SevenNet-0 (machine-learned potential) gives Sc₄HgPb (P6̄m2) (remark: without LO-TO splitting) a highest Γ-point phonon frequency of 204 cm⁻¹.
PET-OMat-S (machine-learned potential) predicts that chalcopyrite ZnGeAs₂ (remark: without LO-TO splitting) has a highest Γ-point phonon frequency of 258 cm⁻¹. In the lab, it shows a highest zone-centre phonon of 276 cm⁻¹ (room-temperature micro-Raman).
SevenNet-0 (machine-learned potential) predicts that AuBS2 (P3m1) (remark: without LO-TO splitting) has a highest Γ-point phonon frequency of 680 cm⁻¹.
PBEsol predicts that RbI (Pm-3m) (on the lattice of KI) (remark: without LO-TO splitting) has a highest Γ-point phonon frequency of 80 cm⁻¹. Measurements on RbI (Fm-3m) find a highest zone-centre phonon of 76 cm⁻¹ (film, far-infrared transmission).
GFN1-xTB (tight binding) predicts that wurtzite AlAs (remark: without LO-TO splitting) has a highest Γ-point phonon frequency of 343 cm⁻¹. When AlAs (zinc blende, F-43m) is measured, the highest zone-centre phonon is 363 cm⁻¹ (Raman).
PBEsol gives B2 AlPd (Pm-3m) (-1.6% uniaxial strain along [110]) (remark: without LO-TO splitting) a highest Γ-point phonon frequency of 249 cm⁻¹.
PBE+D3(BJ) gives Sb₂Se₂Te (R3̄m) (-1% (0001) biaxial strain) (remark: without LO-TO splitting) a highest Γ-point phonon frequency of 197 cm⁻¹.
PBEsol gives LuAgS₂ (I4₁/amd) (remark: without LO-TO splitting) a highest Γ-point phonon frequency of 297 cm⁻¹.
PBEsol predicts that L10 PtFe (P4/mmm) (remark: without LO-TO splitting) has a highest Γ-point phonon frequency of 239 cm⁻¹.
PBEsol gives ZrMoCN (P3m1) (remark: without LO-TO splitting) a highest Γ-point phonon frequency of 636 cm⁻¹.
r2SCAN predicts that GaAlSb₂ (P4̄m2) (remark: without LO-TO splitting) has a highest Γ-point phonon frequency of 331 cm⁻¹.
GFN1-xTB (tight binding) gives SnSi₅ (Imm2) (remark: without LO-TO splitting) a highest Γ-point phonon frequency of 478 cm⁻¹.